formula & symmetry & case & method & remark & result & lab value \\
\hline
In₇As₆Sb & I4̄m2 & - & r²SCAN & - & lattice constant a 4.378 angstrom; lattice parameter c 42.99 angstrom & - \\
CaAl₂Ge₂ & P3̄m1 & - & PBE & - & lattice constant a 4.207 angstrom; lattice parameter c 7.152 angstrom; mass per unit volume 3.625 g/cc; average distance from each atom to its closest neighbor 2.658 angstrom; minimum distance between any two atoms 2.559 angstrom & a = 4.175, c = 7.173 Å (powder, X-ray diffraction) \\
Ti4TaSiGe6 & P2 & - & PBEsol & - & mean atomic volume 15.6 Å^3/atom & - \\
YSc2InAlN5 & Imm2 & (010) surface, 4.6 Å film & r²SCAN & - & γ_surf 1.00 J/m2 & - \\
ZnCd₂SSe₂ & Cm & - & PBE & - & calculated width of the largest electronic gap close to E_F 0.693 eV; calculated energy gap between occupied and unoccupied states 0.693 eV & - \\
spinel CdGa₂O₄ & Fd3̄m & - & PBE & - & G_H 54.32 GPa; Young's modulus (Voigt–Reuss–Hill average) 145.9 GPa; single-crystal elastic constant C11 193.2 GPa; single-crystal elastic constant C12 136.0 GPa; single-crystal elastic constant C44 83.35 GPa & - \\
InAl2Sb3 & P3m1 & (11-20) surface, 6.7 Å film & PBE & - & VBM depth below vacuum 4.83 eV & - \\
WMo₃(010) surface & Cmmm & film 8.9 angstroms in thickness & PBE & doubtful & density of states N(E) averaged over approximately E_F ± 0.2 eV 0.984 states/eV per atom & - \\